Computed values

[MACE-MPA-0 (machine-learned potential)] CaNi₆Si₄Zr (#191): average volume per atom = 13.6 A^3/atom
[PET-OMat-S (machine-learned potential)] TaRu (P4/mmm): average volume per atom = 16.0 A^3/atom [observed: volume 15.79 Å³/atom (diffraction)]
[PET-OMat-S (machine-learned potential)] simple cubic Ge (#221): average volume per atom = 19.7 A^3/atom [observed: Ge (Fd-3m): volume 22.63 Å³/atom (diffraction)]
[PBEsol+U] CuKO (#139): average volume per atom = 19.1 A^3/atom [observed: volume 19.82 Å³/atom (diffraction)]